Computed values

DFT-r2SCAN predicts that SnGeSi (Imm2, orthorhombic) has a DOS within ~0.2 eV of E_F of 0.041 states/eV per atom. rSCAN gives H2S (P42nm, tetragonal) a calculated minimum direct band gap of 5.011 eV. DFT-PBEsol predicts that VLiK2S4 (Fddd, orthorhombic) (under biaxial strain of -2% in the (001) plane) has an average volume per atom of 24 Å3/atom. DFT-PBEsol predicts that FeMgK2F6 (C2/m, monoclinic) has a calculated band-gap energy of 0.2 eV. PET-OMat-S (machine-learned potential) gives orthorhombic MgGeN2 (Pna21) an average volume per atom of 12 Å3/atom. GFN1-xTB (tight binding) gives anatase TiO2 (I41/amd, tetragonal) (under biaxial strain of -0.8% in the (100) plane) an average volume per atom of 10 Å3/atom. In the lab, unstrained TiO2 (I41/amd) shows a volume of 11.36 Å³/atom (diffraction). DFT-r2SCAN predicts that SbFeO2F2 (C2/c, monoclinic) (+2% biaxial (100) strain at constant perpendicular cell length) has a magnetization M of 0.0 μ_B/atom. optB88-vdW gives wurtzite GaN a lowest optical phonon frequency at Γ (imaginary shown as negative) of 130.6 1/cm. GFN1-xTB (tight binding) predicts that GeBi2Te4 (R-3m, rhombohedral) (at a pressure of 2 GPa) has a lowest optical phonon frequency at Γ (imaginary shown as negative) of -147.5 1/cm. DFT (LDA) gives AlIn6P4As3 (R3m, rhombohedral) (+1% uniaxial deformation along [0001], cell otherwise fixed) (remark: doubtful: the gap is so narrow that the bands may be crossed or inverted) a calculated minimum direct band gap of 0.137 eV. DFT-PBEsol gives Al5CuCo (Cm, monoclinic) (under biaxial strain of +0.5% in the (010) plane) a longest Al–X distance (X = first-shell neighbor) of 3.070 Å and a strain component in the direction normal to (010) of -0.535 %. DFT-PBEsol predicts that InZnScO4 (R3m, rhombohedral) (under biaxial strain of +2% in the (0001) plane) has an average volume per atom of 13 Å3/atom. DFT (LDA) gives BiTe (Fm-3m) (remark: without LO-TO splitting) a top zone-centre optical mode of 101 1/cm. As measured, BiTe (P-3m1) has a highest zone-centre phonon of 128 cm⁻¹ (film, Raman at room temperature). DFT-PBE gives rock-salt YS (Fm-3m) (at 1 GPa) an average volume per atom of 21 Å3/atom. Measurements on YS (Fm-3m) at ambient pressure find a volume of 20.65 Å³/atom (diffraction). DFT-r2SCAN predicts that CoFeLa2Si2 (P-4m2, tetragonal) has a calculated band-gap energy of 0.0 eV. PET-OMat-S (machine-learned potential) predicts that Pt4TiBa (F-43m, cubic) has an average volume per atom of 19 Å3/atom.